DFT results

formula & symmetry & case & functional & theoretical band gap [eV] & experiment \\
\hline
In4AlP5 & Imm2 & at 8 GPa & HSE06@PBE & 2.1 & Al0.2In0.8P (P63mc): band gap 1.8 eV (nanostructure, 300 K, broad cathodoluminescence peak assigned to the shell) \\
InAlAsSb & Pmm2 & on the lattice of GaAlAsSb & HSE06+D3(BJ) & 1.3 & - \\
1T-MoS$_2$ & #164 & - & rev-vdW-DF2 & 0.0 & - \\
TaNbC2 & Pmm2 & - & optB86b-vdW & 0.0 & - \\
MnSiS$_3$ & - & two-dimensional crystal, on the lattice of ZnSiS3 & rev-vdW-DF2 & 0.0 & - \\
t-HfO$_2$ & - & -2% biaxial strain in the (001) plane & DFT (PBE) & 4.7 & unstrained HfO2 (phase not stated): band gap 5.68 eV (approximate value) \\
ordered Sc$_{0.5}$Ga$_{0.5}$N & #156 & at 3 GPa & hybrid DFT (HSE06) & 3.2 & - \\
open-framework Si (Si24) & - & at 8 GPa & GFN1-xTB (tight binding) & 0.3 & Si (Cmcm) at ambient pressure: band gap 1.29 eV (powder, optical absorption edge) \\
MgBrI & P3m1 & +1.6% uniaxial strain along [11-20], other dimensions held & HSE06@PBE & 4.2 & - \\
Li$_2$GeMoSe$_6$ & #148 & - & hybrid DFT (HSE06) & 0.0 & - \\
Ga$_5$BN$_4$P$_2$ & #156 & - & r2SCAN+rVV10 & 0.0 & - \\
HfSi2O6 & C222 & +3.6% shear strain between [100] and [001] & HSE06@PBE & 6.7 & - \\
ordered Cs$_{0.5}$Rb$_{0.5}$W$_2$O$_6$ & #216 & - & DFT (PBEsol) & 0.0 & - \\
YScAl2O6 & R3 & - & DFT (PBEsol) & 4.4 & - \\
RuNbN$_2$ & #10 & - & DFT (r2SCAN) & 0.0 & - \\
Ga$_2$AlAs$_3$ & #44 & - & DFT (LDA) & 0.5 & - \\
PtCoNi2B2 & Fmm2 & on the lattice of MnCoNi2B2 & DFT (PBEsol) & 0.0 & - \\
Bi$_2$Se$_2$Te & - & two-dimensional crystal, +1% biaxial strain in its plane & HSE06@PBE & 1.5 & - \\
BaSc2ZrO6 & P4/mmm & - & HSE03 & 2.2 & - \\
4H-SiC & #186 & -3% biaxial strain in the (0001) plane & PBEsol+D3 & 1.8 & unstrained SiC (4H, P63mc): band gap 3.3 eV (approximate) \\
Pt$_3$NiGeSi$_3$ & #6 & +1.6% biaxial strain in the (001) plane, other dimensions held & DFT (r2SCAN) & 0.0 & - \\
SrSnHf$_2$O$_6$ & #123 & at 2 GPa & rSCAN & 3.5 & - \\
MgSnO$_2$ & #99 & - & RPBE & 1.5 & - \\
WCo$_3$PtPd$_3$ & #115 & - & DFT (r2SCAN) & 0.0 & - \\
MnCo$_3$ & #187 & - & DFT (LDA) & 0.0 & - \\
BaLaAu$_{10}$ & #47 & - & DFT (r2SCAN) & 0.0 & - \\
ordered AlAs$_{0.5}$Sb$_{0.5}$ & #115 & on the lattice of Ga2AsSb & PBEsol+D3(BJ)+SOC & 0.4 & - \\
Te & #51 & - & hybrid DFT (HSE06) & 0.0 & Te (trigonal): band gap 0.33 eV (thermal gap) \\
CSi$_5$ & #38 & - & DFT (PBE) & 0.0 & - \\
ordered Si$_{0.5}$Ge$_{2.5}$N$_4$ & #6 & +2.25% shear strain between [010] and [001] & HSE06@PBE & 4.0 & - \\
fluorite-type MgF$_2$ & - & - & GW (G0W0 from PBE) & 10.2 & MgF2 (P42/mnm): band gap 12.4 eV (reflectance) \\
GeReS$_2$Se$_2$ & #156 & on the lattice of PdReS2Se2 & RPBE & 0.0 & - \\